GGA-PBEsol gives the Σ27 (115)[1-10] symmetric tilt grain boundary in fcc Cu (remark: not checked against measurements; may depend on the cell's size) a work of separation of the interface of 3.25 J m-2. r²SCAN gives an O atom (neighbours Ga at 1.80 Å (which has 4 O), Ga at 1.91 Å (5 O), In at 2.18 Å (5 O); 1.93 Å from the defect) at an O vacancy (charge +2; the missing O was bonded to 1 In, 2 Ga and 1 Zn; nearest metals Ga at 2.1 Å, In at 2.2 Å, Ga at 2.3 Å, Zn at 2.4 Å and Ga at 3.6 Å) in a-InGaZnO₄ obtained at a quenching rate of 270 K ps⁻¹ (remark: such values missed their lab check; a learned potential made the glass) a ¹⁷O quadrupole coupling constant (C_Q) of 6.00 MHz and a η_Q of 0.11. r²SCAN gives monoclinic hafnium oxide a lattice constant a of 5.090 Å, a b-axis lattice constant of 5.158 Å, a c lattice constant of 5.266 Å and a unit-cell angle β of 99.473 degrees. Experimentally, HfO2 (P21/c) has a = 5.117, b = 5.175, c = 5.291 Å (on the paper's own axes). r²SCAN ΔSCF gives the S(Si)-Te(Si) complex in diamond cubic silicon (charge 0, atom: S with 3 Si at 2.31 Å, part of the defect) (remark: such values missed their lab check, which had only other elements; one k-point can split like atoms by about 0.3 eV) a S 2p BE shift due to initial-state effects, relative to the S-on-Si defect at q = 0 of -0.90 eV. rev-vdW-DF2 predicts that the band of the rock of CH3 bonded to Si (mixed with the antisymmetric Si-C stretch of CH3 bonded to Si; the 2nd highest in wavenumber of 3 such; 2 modes per cell) at the reacting site after the step O-H* + SiMe3(NMe2) → O-SiMe3* + HNMe2 on dried a-SiO₂ surface (strained, exposed Si, 1.4 free OH nm⁻²) (supercell cross-section 1.5 nm²) (remark: not checked against measurements; one small patch, and a learned potential made the glass; the product may have lower forms) has an infrared intensity I_⊥ (per cell, field perpendicular to the surface plane) of 14 km/mol. RPBE on rescaled r²SCAN geometries predicts that an isolated 0.89 nm thick (111) slab of iridium (Fm3̄m) (4-layer slab at 300 K, current in the [12̄1] direction) (remark: not checked against measurements) has a width-normalised ballistic conductance for a chemical potential shift of -0.2 eV of 20.0 G₀/nm, a width-normalised ballistic conductance for a chemical potential shift of -0.1 eV of 19.3 G₀/nm, a width-normalised ballistic conductance for a chemical potential shift of +0.1 eV of 18.1 G₀/nm and a width-normalised ballistic conductance for a chemical potential shift of +0.2 eV of 18.5 G₀/nm. transition-state theory on rev-vdW-DF2//r²SCAN+rVV10 gives the reaction [C2H5O]* + Ru(EtCp)2 → EtCp* + [C2H5O]Ru(EtCp) (Ru(EtCp)2 = bis(ethylcyclopentadienyl)ruthenium) at a full inhibitor layer of ethanol (bound by EtOH + OH* → C2H5O* + H2O; 4.7 per nm²) on amorphous Ta2O5 with 4.7 OH per nm² (1.27 nm² cell, gas at 10 Pa) (remark: not checked against measurements; from a constrained structure, not a true saddle; one patch of a glass that a learned potential made; the products lie above the transition state; the separated products may be too high; the slab has a lower form; with estimated vibrations) a log10 of the net rate per site in s⁻¹ at 150 °C, for this reaction in the absence of competing ones of -31.3, a log10 of the net rate per site in s⁻¹ at 250 °C, for this reaction in the absence of competing ones of -25.7 and a log10 of the net rate per site in s⁻¹ at 350 °C, for this reaction in the absence of competing ones of -22.0. LAK on r²SCAN geometries gives an O atom (bonded to 3 Ga; 2.46 Å from the defect) at an O vacancy holding one H (charge -1; as H on metal; the missing O was bonded to 3 Ga; nearest metals Ga at 1.3 Å, Ga at 1.6 Å, Ga at 2.6 Å, Ga at 3.5 Å and Ga at 3.5 Å) in non-crystalline Ga₂O₃ (remark: such values missed their lab check; a learned potential made the glass; metals trap two of the electrons, and in HSE06 such forms are almost never as stable as charge +1) a ¹⁷O quadrupole coupling constant (C_Q) of 4.00 MHz. transition-state theory on r²SCAN+rVV10 gives the reaction SiMe2(NMe2)2 → SiMe2(NMe2)* + NMe2* (SiMe2(NMe2)2 = bis(dimethylamino)dimethylsilane) on bare Ru(0001) (1.01 nm² cell, gas at 10 Pa) (remark: this method missed its lab check on sticking probabilities; with estimated vibrations) a log10 of the prefactor of the reaction from the adsorbed state in s⁻¹ at 250 °C of 12.3 and a log10 of the rate constant from the adsorbed state in s⁻¹ at 250 °C of 6.9. r²SCAN-D4//ωB97X-D3(BJ) predicts that the gas-phase protolysis MoOF4 + HI → MoOF3I + HF (remark: the same calculation in ωB97M-V missed its lab check on activation energies; part of the path wasn't followed, so the barrier may be higher) has an enthalpy of activation at 298 K (singlet pathway, from separated reactants) of 45.4 kJ mol⁻¹. HSE06-D3(BJ)//r²SCAN+rVV10 gives the reaction [C4H12NSi]* + Mo(cht)(CO)3 → [C4H12NSi]Mo(cht)(CO)2* + CO (Mo(cht)(CO)3 = tricarbonyl(cycloheptatriene)molybdenum) at a full inhibitor layer of bis(dimethylamino)dimethylsilane (bound by SiMe2(NMe2)2 + H* → SiC4H12N* + C2H7N; 1.8 per nm²), less one molecule per cell, on amorphous Al₂O₃ with 7.2×10¹⁴ OH/cm² (simulation cell cross-section 1.11 nm²) (remark: not checked against measurements; one patch of a glass that a learned potential made; the slab has a lower form) a reaction energy including product desorption, relative to the separated reactants of 0.58 eV. r²SCAN+rVV10//rev-vdW-DF2 gives CH₃CHCHC(CH₃)O* → CH₃CCHC(CH₃)O* + H* on Mo(110) (remark: not checked against measurements) a Δ_rE for separately adsorbed species of -0.81 eV.